First-principles data

Q: What does DFT-r2SCAN give for a zirconium-for-tantalum substitution (site 1 of 3) in C₈Hf₃NbTa₄ (P2/m) (on 1 of 8 sublattice sites)?
A: The substitution energy is -0.5 eV.

In the lab, bulk Ge2Ir2La (P4/nmm) shows a band gap of 0 eV (a metal, no gap).
Task: estimate the DFT-HSE06 result for Ge₂Ir₂La(100) (P4/nmm) (6.4 Å thick).
Answer: computed E_gap 0.0 eV

Q: What does r2SCAN+D3(BJ) give for a tungsten-for-niobium substitution in 2H-NbS₂ (on 1 of 8 sublattice sites) (remark: doubtful: the cells may differ in a second way, such as a distortion that only some of them made, so their differences needn't come from the stated change)?
A: The density of electronic states g(E) within roughly 0.4 eV on either side of the Fermi level is 0.579 states/eV per atom.

Q: What does DFT-PBEsol give for AgBaBiSr (F4̄3m)?
A: The lowest ω_opt(Γ) (< 0 if imaginary) is 52.20 1/cm.

Task: estimate the DFT-PBEsol result for Se₂TeZn₃ (I2₁2₁2₁).
Answer: median energy of optical transitions 3.900 eV and enthalpy of mixing ΔH_mix from the P6422 end members ZnTe and ZnSe 17.21 meV per atom

Q: What does DFT-r2SCAN give for BiBr₆CsGe(112̄0) (P312) (3.6 Å thick)?
A: The valence band maximum below the vacuum level is 6.5 eV.

In the lab, CoPt (tetragonal, P4/mmm) shows a saturation moment per atom of 1.18 μB.
Q: What does DFT (LDA) give for CoPt (P4/nmm)?
A: The magnetic moment is 1.0 Bohr magnetons per atom.

Q: What does optB88-vdW give for a neutral hafnium vacancy defect in HfSeTa (P4/nmm) (calculated in a cell of 24 atoms)?
A: The density of electronic states g(E) within roughly 0.4 eV on either side of the Fermi level is 0.605 states/eV per atom.

Task: estimate the DFT-HSE06 result for an antimony-for-tellurium substitution in Hg₂STe (P4̄m2) (on 1 of 8 sublattice sites).
Answer: computed HOMO-LUMO gap 0.000 eV

Q: What does DFT-r2SCAN give for Cu₄InLa (Cmmm)?
A: The mean atomic volume is 17 A^3/atom.

Task: estimate the DFT-PBEsol result for AgScSe₂ (P2₁2₁2₁).
Answer: mean atomic volume 21 A^3/atom

Task: estimate the DFT-HSE06 result for MoP (Pnma).
Answer: density of electronic states g(E) within roughly 0.4 eV on either side of the Fermi level 0.366 states/eV per atom, modulus of rigidity (Hill average) 134.9 GPa, VRH-averaged elastic modulus E 338.2 GPa, νH 0.253, longitudinal wave velocity of the polycrystalline aggregate 7.413 km/s and isotropic aggregate VS 4.261 km/s

Q: What does BEEF-vdW give for a neutral zinc vacancy defect (site 2 of 3) in Mg₂S₂Te₃Zn₃ (Cm) (30-atom supercell, elemental reference states) (remark: doubtful: it includes the strain energy of another functional's geometry)?
A: The formation energy is 2.4 eV.

Q: What does DFT-r2SCAN give for neutral aluminum on the nickel site (next to 8 Al, 5 Ni and 1 Ru) in Al₆CoNi₃Ru₂ (P4mm) (48-atom supercell, elemental reference states)?
A: The formation energy is 1.5 eV.

Q: What does MACE-MPA-0 (machine-learned potential) give for NOTi₁₀ (P1̄)?
A: The mean atomic volume is 15 A^3/atom.

Task: estimate the DFT-PBEsol result for a fluorine-for-oxygen substitution (next to 2 Ru) in Ba₂O₆RuTi (P4/mmm) (on 1 of 18 sublattice sites).
Answer: density of electronic states g(E) within roughly 0.4 eV on either side of the Fermi level 0.346 states/eV per atom

Task: estimate the DFT-HSE06 result for the (110) surface of La4Sc (I4/mmm) (5.1 Å film).
Answer: computed E_gap 0.0 eV

Task: estimate the LDA (VWN) result for a (001)-oriented film of DyGeTi (~8 Å thick, outermost Dy replaced by Lu).
Answer: density of electronic states g(E) within roughly 0.2 eV on either side of the Fermi level 0.765 states/eV per atom

Task: estimate the DFT-PBEsol result for a neutral Ir vacancy (site 1 of 2) in Mo12Ir2PtAl (Pmm2) (32-atom cell).
Answer: density of electronic states g(E) within roughly 0.4 eV on either side of the Fermi level 0.859 states/eV per atom

Q: What does DFT-HSE06 give for a gallium-for-aluminum substitution in AlPd₂ScSr (I4̄m2) (on 1 of 5 sublattice sites)?
A: The substitution energy is 0.0 eV.

Task: estimate the r2SCAN+SOC result for W substituting for Sn in Cu3Sn (P63/mmc) (16.7% W).
Answer: density of electronic states g(E) within roughly 0.4 eV on either side of the Fermi level 0.340 states/eV per atom

Task: estimate the DFT-r2SCAN result for neutral platinum on the silicon site in PtSiTi (P6₃mc) (calculated in a cell of 36 atoms).
Answer: density of electronic states g(E) within roughly 0.4 eV on either side of the Fermi level 0.412 states/eV per atom

Task: estimate the DFT-HSE06 result for C₇NNb₂Ti₈ (P1) (dopants on nearby sites) (remark: doubtful: it includes the strain energy of another functional's geometry).
Answer: defect–defect interaction energy (negative if attractive) 0.033 eV

Task: estimate the DFT-HSE06 result for an aluminum-for-germanium substitution (site 2 of 3) in Au₃Ge₄La₂Pd (P4̄m2) (on 1 of 16 sublattice sites).
Answer: substitution energy -0.7 eV

Task: estimate the r2SCAN+SOC result for MoSi₄Ti(001) (C2/m) (14.1 Å thick).
Answer: density of electronic states g(E) within roughly 0.2 eV on either side of the Fermi level 0.498 states/eV per atom

Q: What does DFT (LDA) give for La₅NiTe₂(010) (Pbam) (12.5 Å thick)?
A: The workfunction is 3.0 eV.

Q: What does DFT-HSE06 give for a silver-for-magnesium substitution in antifluorite CMg₂ (on 1 of 16 sublattice sites)?
A: The computed widest DOS gap near the Fermi level EF is 1.570 eV and the computed HOMO-LUMO gap is 0.000 eV.

Q: What does PET-OMat-S (machine-learned potential) give for S₄SbSc₄ (C2/m)?
A: The enthalpy of formation is -1.7 eV/atom.

Task: estimate the DFT-PBEsol result for CoCu₃Ni₄ (P3m1).
Answer: density of electronic states g(E) within roughly 0.4 eV on either side of the Fermi level 1.125 states/eV per atom, spin polarization around the Fermi energy -55.66 % and max. atomic spin moment ms 1.661 Bohr magnetons

Task: estimate the DFT (LDA) result for a tellurium-for-phosphorus substitution in rock-salt PY (Fm3̄m) (on 1 of 16 sublattice sites).
Answer: density of electronic states g(E) within roughly 0.4 eV on either side of the Fermi level 0.137 states/eV per atom

When AuCu3 (Pm-3m) is measured, the formation enthalpy is -29 kJ/mol (320 K).
Q: What does vdW-DF3-opt2 give for L12 AuCu3 (Pm-3m) (remark: doubtful: it includes the strain energy of another functional's geometry)?
A: The enthalpy of formation is 0.0 eV/atom.

Task: estimate the DFT-r2SCAN result for a neutral arsenic vacancy defect (9-fold site) in As₂Ge₂HfZr (P4mm) (calculated in a cell of 24 atoms).
Answer: density of electronic states g(E) within roughly 0.4 eV on either side of the Fermi level 0.358 states/eV per atom